Computed values

Y-V-Ga compound YV₂Ga₂ (I4/mmm, No. 139), at 10 GPa by AM05 => DOS within ~0.2 eV of EF 0.915 states/eV per atom
SnCuPTe (R3m, No. 160), in the CuSnAsTe lattice by LAK => DOS within ~0.2 eV of EF 0.220 states/eV per atom, average electron speed at the Fermi level 3.664 10⁵ m/s
Mn-Co-In compound Mn₂CoIn (P4mm, No. 99) by SCAN => DOS within ~0.2 eV of EF 0.788 states/eV per atom, average electron speed at the Fermi level 2.699 10⁵ m/s, electron spin polarization in an energy window around EF -47.03 %, maximum site-projected spin moment 3.589 μB
IrSi (P4/nmm) by DFT-LDA => DOS within ~0.2 eV of EF 0.651 states/eV per atom
cobalt hafnium silicide Co₂HfSi₂ (I4/mmm, No. 139), biaxial ε∥ = +1%, (110) plane by DFT (r2SCAN) => DOS within ~0.2 eV of EF 0.428 states/eV per atom, energy relative to the unstrained structure 3.553 meV atom⁻¹, average in-plane stress (tensile positive) 4.315 GPa
SrYGa (P4/nmm) by DFT-LDA => DOS within ~0.2 eV of EF 0.628 states/eV per atom
Mg-Pd-Ga compound MgPd₂Ga (P6₃/mmc, No. 194) by DFT (PBEsol) => DOS within ~0.2 eV of EF 0.422 states/eV per atom
Si2CGe (P3m1) by hybrid DFT (HSE06) => DOS within ~0.2 eV of EF 0.144 states/eV per atom
Si₅C (P3m1, No. 156) by DFT-LDA => DOS within ~0.2 eV of EF 0.139 states/eV per atom
GeSiC (P3m1, No. 156), ε_[0001] = -3%, uniaxial by hybrid DFT (HSE06) => DOS within ~0.2 eV of EF 0.132 states/eV per atom, uniaxial tensile stress (negative in compression) -9.822 GPa
rhombohedral FeLaO₃, ε_[0001] = -1%, uniaxial by r2SCAN-L => DOS within ~0.2 eV of EF 0.475 states/eV per atom, electron spin polarization in an energy window around EF -49.31 %, maximum site-projected spin moment 3.425 μB; vs experimental value: unstrained FeLaO3 (orthorhombic perovskite, Pnma): ordered moment = 3.9 μB (for Fe)
RuB (Immm) by MGGAC => DOS within ~0.2 eV of EF 0.303 states/eV per atom, average electron speed at the Fermi level 6.295 10⁵ m/s
Sc₂PO (R-3m, No. 166) by N12 => DOS within ~0.2 eV of EF 0.346 states/eV per atom, average electron speed at the Fermi level 5.576 10⁵ m/s, orientationally averaged unscreened plasma frequency 4.880 eV, ωp (basal plane) 4.619 eV, Drude ħω_p (c-axis component) 5.364 eV, directionally averaged resistivity–mean free path product 12.77 10⁻¹⁶ Ω m²
lanthanum copper phosphide LaCu₂P₂ (I4/mmm, No. 139) by hybrid DFT (HSE06) => DOS within ~0.2 eV of EF 0.276 states/eV per atom
manganese aluminum silicide MnAlSi (I4/mmm, No. 139) by DFT (r2SCAN) => DOS within ~0.2 eV of EF 0.606 states/eV per atom
VGeAs (I4mm) by HSEsol => DOS within ~0.2 eV of EF 0.197 states/eV per atom, average electron speed at the Fermi level 3.320 10⁵ m/s
Cu-Ni-Zn compound CuNiZn₂ (P4/mmm, No. 123) by DFT (PBEsol) => DOS within ~0.2 eV of EF 0.390 states/eV per atom, average electron speed at the Fermi level 6.804 10⁵ m/s
Ni₂Pd₂GeSi (P4mm, No. 99) by hybrid DFT (HSE06) => DOS within ~0.2 eV of EF 0.123 states/eV per atom
AgBS₂ (C2/m, No. 12), in the AgBSe₂ lattice by HISS => DOS within ~0.2 eV of EF 0.280 states/eV per atom
Na2MgSbH (P4/mmm) by DFT-LDA => DOS within ~0.2 eV of EF 0.156 states/eV per atom
Au-Cu compound AuCu (Pm-3m, No. 221) by LAK => DOS within ~0.2 eV of EF 0.299 states/eV per atom
D022 Pt₃V, +3% (100) biaxial strain, out-of-plane dimension fixed by BEEF-vdW => DOS within ~0.2 eV of EF 0.948 states/eV per atom, average electron speed at the Fermi level 3.155 10⁵ m/s, electron spin polarization in an energy window around EF 41.62 %, maximum site-projected spin moment 1.026 μB, energy relative to the unstrained structure 35.91 meV atom⁻¹, average in-plane stress (tensile positive) 11.93 GPa; vs experimental value: unstrained Pt3V (phase not stated): ordered moment = 1 μB (for V, 1.7 K, atomically ordered)
niobium oxide NbO (Pm-3m, No. 221) by hybrid DFT (HSE06) => DOS within ~0.2 eV of EF 0.254 states/eV per atom
lutetium silicide LuSi (Cmcm, No. 63), in the HfSi lattice by LAK => DOS within ~0.2 eV of EF 0.480 states/eV per atom
zirconium carbide Zr₃C (Immm, No. 71), in the Ti₃C lattice by DFT-LDA => DOS within ~0.2 eV of EF 0.789 states/eV per atom, average electron speed at the Fermi level 3.673 10⁵ m/s
cesium zinc fluoride Cs₂ZnF₅ (P4/mmm, No. 123), biaxial ε∥ = +2%, (001) plane by DFT (r2SCAN) (remark: doubtful: the average over energy may be far from the value at the Fermi level itself, and can even change the other way) => DOS within ~0.2 eV of EF 0.876 states/eV per atom
Pt2B (P63/mmc), +1.12% shear strain between [0001] and [11-20] by DFT (PBEsol) => DOS within ~0.2 eV of EF 0.580 states/eV per atom, energy relative to the unstrained structure -0.023 meV atom⁻¹, τ_shear -0.024 GPa
V-Ni-Ir-Pt compound VNiIrPt (Pmmm, No. 47) by DFT (PBEsol) => DOS within ~0.2 eV of EF 1.085 states/eV per atom, average electron speed at the Fermi level 2.297 10⁵ m/s, electron spin polarization in an energy window around EF 31.79 %, modulus of rigidity (Hill average) 141.3 GPa, E_Hill 364.2 GPa, maximum site-projected spin moment 0.402 μB
Hf8CN (Fm-3m) by DFT (r2SCAN) => DOS within ~0.2 eV of EF 1.045 states/eV per atom
V-Nb compound VNb₃ (P4/mmm, No. 123) by hybrid DFT (HSE06) => DOS within ~0.2 eV of EF 1.344 states/eV per atom, average electron speed at the Fermi level 4.976 10⁵ m/s
Hf-Cu-Al compound HfCuAl (P4/nmm, No. 129), in the HfCuSn lattice by r2SCAN+SOC => DOS within ~0.2 eV of EF 0.654 states/eV per atom
tungsten titanium carbide WTiC₂ (R-3m, No. 166) by hybrid DFT (HSE06) => DOS within ~0.2 eV of EF 0.231 states/eV per atom, average electron speed at the Fermi level 7.533 10⁵ m/s